First-principles data

formula & space group & case & method & volume [Å³ per atom] & measured \\
\hline
ordered GaP$_{0.25}$As$_{0.25}$Sb$_{0.5}$ & P3m1 & - & r²SCAN+D3(BJ)-ATM & 25 & - \\
ordered Ga$_{0.2}$Al$_{0.8}$P$_{0.2}$Sb$_{0.8}$ & R3m & biaxially strained by +1% in the (0001) plane & r²SCAN+SOC & 28 & - \\
In2Ga2PSb3 & Cm & at 3 GPa & r²SCAN+D3(BJ) & 28 & - \\
Ag2HgSiO4 & I-42m & - & BLYP & 16 & - \\
Sn2Si2CGe3 & Cm & - & GGA-PBEsol & 21 & - \\
high-pressure clinoenstatite (MgSiO$_{3}$) & - & - & optPBE-vdW & 10 & MgSiO3 (Pbca): volume = 10.43 Å³/atom (diffraction) \\
Pb$_{3}$PO$_{4}$F$_{3}$ & P1 & - & GGA-PBEsol & 19 & - \\
NiIn2 & Fm-3m & - & r²SCAN & 20 & - \\
Ti5WGa2 & I4/mmm & - & GGA-PBEsol & 16 & - \\
Er1 Fe2 Si2 & I4/mmm, No. 139 & biaxial ε$_∥$ = +1%, (001) plane & GGA-PBEsol & 14 & - \\
Ta$_{4}$NbWC$_{3}$ & P3m1 & - & DFT-LDA & 13 & - \\
Li$_{4}$Pd$_{4}$Ge & I4/mmm & - & GGA-PBEsol & 13 & - \\
HfWZn$_{4}$ & F-43m & - & HSE & 15 & - \\
Fe$_{3}$Ge & Pm-3n & - & GGA-PBEsol & 12 & Fe3Ge (P63/mmc): volume = 12.21 Å³/atom (diffraction) \\
NaMg$_{2}$AlS$_{4}$ & I-42m & biaxially strained by -2.4% in the (100) plane & r²SCAN & 22 & - \\
ordered InGaTe$_{0.5}$S$_{2.5}$ & Cm & - & r²SCAN+rVV10 & 24 & - \\